First-principles data

## Tl2Si2O5 (space group Fm-3m)
G₀W₀@r²SCAN, with spin-orbit coupling where it matters, averaged at 300 K, over all directions results
average hole effective mass (G0W0): 2.88 m0

## rhombohedral Sc3GaO6 (space group #148)
r2SCAN meta-GGA results
G: 86 GPa
elastic modulus: 223 GPa

## tetragonal Cu2ZnNiO4 (space group #91)
r²SCAN+U results
calculated direct gap E_g^dir: 1.47 eV

## orthorhombic BiInTe (space group #62), temperature: 600, bands: hse06, carriers: electrons, doping: 19
strained cells' levels (r²SCAN, without spin-orbit coupling) results
electron deformation potential: 2.1 eV

## tetragonal SrRhGeH (space group #123)
r2SCAN meta-GGA results
volume per atom: 18.4 Å3/atom

## monoclinic Li3LuAt6 (space group #12)
HSE06 hybrid DFT results
calculated band gap: 3.59 eV

## monoclinic Sr3Eu3Mg2Si4O16 (space group #13)
HSE06 hybrid DFT results
calculated direct gap E_g^dir: 3.00 eV

## NaCdSb (space group Pnma), temperature: 300
Boltzmann equation in PET-MAD, on a structure that the potential relaxed and DFT didn't results
fractional contribution of the wave-like channel to κ_ph at T = 300 K from the BTE using a machine-learning potential (MLP): 14.00 %
proportion of heat-carrying phonon scattering due to 4-phonon interactions at 300 K (Peierls-Boltzmann equation, machine-learning force field): 12.0 %
phonon mean-free-path at a normalised accumulated thermal conductivity of 0.5 at 300 K (Peierls–Boltzmann equation, ML interatomic potential): 17.4 nm
aa component of the lattice thermal conductivity tensor at 300 K (phonon Boltzmann equation, ML interatomic potential): 0.70 W/mK
MLIP-BTE κ_l ∥ b at 300 K: 0.99 W/mK
lattice thermal conductivity κ_L in the c direction at 300 K from the phonon BTE with a machine learning interatomic potential: 1.23 W/mK

## pyrochlore bismuth pyrotitanate
a calculation of effective masses (r²SCAN on HSE06's structure, without spin-orbit coupling) results
electron density-of-states effective mass: 5.15 m0
density of states effective mass of holes m_dh: 19.72 m0
⟨m_h*⟩: 3.93 m0
minimum interband spacing to the next-higher band over near-edge electron states: 0.00 eV
effective electron mass m_n* in the direction of lowest mass: 1.86 m0
largest principal value of the conduction-band effective mass tensor: 1.86 m0

## LiBTe2 (space group I-42d)
r²SCAN+rVV10 results
mass per unit volume: 4.89 g/cm3
signed distance to the hull of all other phases (positive above): 176 meV/atom
cohesive energy E_c: 3.50 eV per atom

## monoclinic Rb4Al2O5 (space group #14), temperature: 300
Boltzmann equation in r²SCAN results
mean phonon Γ/ω (r2SCAN, 300 K): 14.1 %

## cubic Mg6CBi2 (space group #225), (110) facet
r2SCAN meta-GGA results
E_vac − E_F: 3.08 eV

## orthorhombic lanthanum chromite
r²SCAN+U results
volume per atom: 11.8 Å3/atom
experiment: volume = 11.71 Å³/atom (diffraction)

## tetragonal InAl2BiSb2 (space group #119)
r²SCAN+rVV10 results
net spin moment: 0.00 μ_B/atom

## trigonal ZnGe2F6 (space group #147), (0001) facet
r2SCAN meta-GGA results
E_surf: 0.02 J/m²

## Si6As8Se3 (space group P31m)
TASK results
calculated E_g^dir − E_g (TASK): 0.10 eV

## tetragonal BeZnSnGeAs4 (space group #82), (110) facet
r2SCAN meta-GGA results
E_surf: 0.77 J/m²

## LiMgPdSn-type MnFeCoSi
r2SCAN meta-GGA results
mass per unit volume: 7.63 g/cm3
signed distance to the hull of all other phases (positive above): 71 meV/atom
cohesive energy E_c: 4.63 eV per atom
density of states at the Fermi energy: 0.30 per eV per atom

## rhombohedral NaPbZrVO6 (space group #160), start: r²SCAN
G₀W₀@r²SCAN results
minimum direct band gap E_g (G0W0 on r2SCAN): 3.34 eV
offset of the smallest direct gap above the band gap in G0W0 starting from r2SCAN: 0.00 eV

## rhombohedral iridium(III) oxide (space group #167)
r2SCAN meta-GGA results
calculated band gap: 1.26 eV

## cubic Mg3ZnS4 (space group #215), temperature: 300
Boltzmann equation in PET-MAD, on a structure that the potential relaxed and DFT didn't results
fractional contribution of the wave-like channel to κ_ph at T = 300 K from the BTE using a machine-learning potential (MLP): 1.48 %
proportion of heat-carrying phonon scattering due to 4-phonon interactions at 300 K (Peierls-Boltzmann equation, machine-learning force field): 8.3 %
phonon mean-free-path at a normalised accumulated thermal conductivity of 0.5 at 300 K (Peierls–Boltzmann equation, ML interatomic potential): 93.0 nm
aa component of the lattice thermal conductivity tensor at 300 K (phonon Boltzmann equation, ML interatomic potential): 20.97 W/mK
MLIP-BTE κ_l ∥ b at 300 K: 20.97 W/mK
lattice thermal conductivity κ_L in the c direction at 300 K from the phonon BTE with a machine learning interatomic potential: 20.97 W/mK

## La3Cu2O6 (space group I4/mmm)
r2SCAN meta-GGA results
reflectance contrast between polarisations at 633 nm: 10 points
mean imaginary relative permittivity ε″ due to interband transitions in the 800–2500 nm range: 0.0
⟨σ_abs⟩/V over the 700–1350 nm band for a small sphere in H₂O: 17.8 μm² per μm³
⟨σ_abs⟩/V over the 400–700 nm band for a small sphere in H₂O: 5.1 μm² per μm³

## orthorhombic strontium metatantalate (space group #38)
HSE06 hybrid DFT results
calculated band gap: 4.01 eV
experiment: SrTa2O6 (Pnma): band gap = 4.4 eV (powder, diffuse-reflection absorption spectroscopy)

## cubic Si(SeO3)2 (space group #205), (201) facet
r²SCAN+rVV10 results
E_surf: 0.98 J/m²